We ran PBE on TaTiC2 (P-6m2) and found that its calculated band gap is 0.00 eV.

When β-silicon carbide is calculated with PBE+D3(BJ), the calculated band gap is 1.35 eV. Experimentally, SiC (F-43m) has a band gap of 2.39 eV (cubic, 300 K).

We ran PBEsol on a two-dimensional (2D) nanosheet of BiSb3Se4Te2 (-0.8% biaxial strain in its plane) and found that its calculated band gap is 0.80 eV.

We ran GW (G0W0 from LDA) on ordered Si0.5Ge0.5 (P3m1) (+2% biaxial strain in the (10-10) plane) and found that its calculated band gap is 0.43 eV. Experimentally, Si0.5Ge0.5 (alloy, amorphous) has an optical gap of 1.45 eV (film, hydrogenated a-Si,Ge:H, about 50 at.% Ge, glow discharge, Tauc plot).

We ran PBEsol on BaSrIrO4 (I4mm) (+2.4% biaxial strain in the (001) plane) and found that its calculated band gap is 0.00 eV.

We ran HSE06@PBE on cubic diamond (carbon) (+2% biaxial strain in the (001) plane, other dimensions held) and found that its calculated band gap is 4.64 eV. As measured, unstrained C (diamond, Fd-3m) has a band gap of 5.5 eV (298 K).

When Ru4Cu3Al3 (C2/m) (+1.5% biaxial strain in the (001) plane) is calculated with r2SCAN, the calculated band gap is 0.00 eV.

We ran HSEsol on a sheet of BN (+2.4% uniaxial strain along a shortest lattice vector) and found that its calculated band gap is 5.78 eV.

When α-nickel(II) sulfide (P63/mmc) (+2.4% biaxial strain in the (0001) plane, other dimensions held) is calculated with r2SCAN, the calculated band gap is 0.00 eV. Measurements on unstrained NiS (hexagonal NiAs-type, low-temperature phase, P63/mmc) find a band gap of 0.15 eV (single crystal, optical reflectivity).

We ran SCAN on BaSrHf2O6 (P4/mmm) (+1.2% shear strain between [110] and [001]) and found that its calculated band gap is 4.13 eV.

We ran LDA on anatase hafnium oxide and found that its calculated band gap is 4.37 eV. Experimentally, HfO2 (phase not stated) has a band gap of 6.0 eV.

We ran HSE06@PBE on ideal β-cristobalite silica and found that its calculated band gap is 7.17 eV. Experimentally, SiO2 (quartz, P3121) has a band gap of 9.0 eV (approximate).

We ran PBEsol on W2MoCrN4 (P-3m1) (-2% uniaxial strain along [0001]) (remark: doubtful) and found that its calculated band gap is 0.00 eV.

When ScInBi2O6 (R3) (+4.5% shear strain between [0001] and [11-20]) is calculated with LDA, the calculated band gap is 2.85 eV.

We ran r2SCAN on Cu2InAlO4 (C2/m) (+1% biaxial strain in the (001) plane) and found that its calculated band gap is 1.22 eV.

When Ca3Hf3Cd2C2 (P-4m2) (+3% biaxial strain in the (001) plane, other dimensions held) is calculated with r2SCAN, the calculated band gap is 0.00 eV.

We ran HSE06@PBE on tetragonal tungsten trioxide (P4/ncc) and found that its calculated band gap is 2.38 eV. As measured, WO3 (P21/c) has a band gap of 2.7 eV (n-type).

We ran PBE+D3(BJ) on SrCd2Ag (P4/mmm) and found that its calculated band gap is 0.00 eV.

We ran HSE06@PBE on ordered Mg0.25Cd0.75O (Pm) and found that its calculated band gap is 1.62 eV.

We ran r2SCAN on ordered Hf0.5Zr0.5Se2 (I-4m2) and found that its calculated band gap is 0.31 eV.

We ran r2SCAN on titanium orthosilicate (TiSiO4) (Fmmm) (at 6 GPa) and found that its calculated band gap is 4.00 eV.

When La2TaNbO8 (P2) (-1% uniaxial strain along [001]) is calculated with PBE0, the calculated band gap is 5.82 eV.

When LuInGa2O6 (P-3m1) (on the lattice of ScInGa2O6) is calculated with HSE06, the calculated band gap is 3.87 eV.

We ran GW (G0W0 from PBE) on Ga3YN4 (P3m1) and found that its calculated band gap is 2.45 eV.